| Formula | Symmetry | Method | B0 [GPa] | observed |
|---|---|---|---|---|
| Ba₂AuN | R3̄m | PBEsol | 42 | - |
| SnSc₄S₇ | P3̄m1 | LDA | 48 | - |
| Cs₆OS₂ | P3̄m1 | optPBE-vdW | 18 | - |
| fluorite-type Al₂Cu | - | PBEsol | 102 | Al2Cu (I4/mcm): bulk modulus = 113.4 GPa (4.2 K, ultrasonic pulse-echo) |
| Hf3C2O | P-3m1 | PBEsol | 225 | - |
| KRhS₂ | P3̄m1 | PBEsol | 72 | - |
| Sr₂PdPtAs₂ | Pc | PBEsol | 82 | - |
| BaSr₃Pd | Pm3̄m | PET-OMat-S (machine-learned potential) | 19 | - |
| NaIn₂GaF₆ | Fm3̄m | PET-MAD-S 1.6 (machine-learned potential) | 53 | - |
| ordered In₀.₂Al₀.₈As₀.₈Sb₀.₂ | R3m | PET-OMat-S (machine-learned potential) | 58 | - |
| SrZn2Y | Fm-3m | PBEsol | 46 | - |
| Zn₃AgCu₂ | P4/mmm | PBEsol | 128 | - |
| ordered Rb₀.₅K₀.₅CdCl₂Br | I4/mmm | LDA | 37 | - |
| SnPt2SSe5 | P3m1 | rVV10 | 47 | - |
| RbO | Immm | PBEsol | 29 | - |
| ordered AlGaTe₀.₅S₀.₅Se₂ | Pm | rVV10 | 38 | - |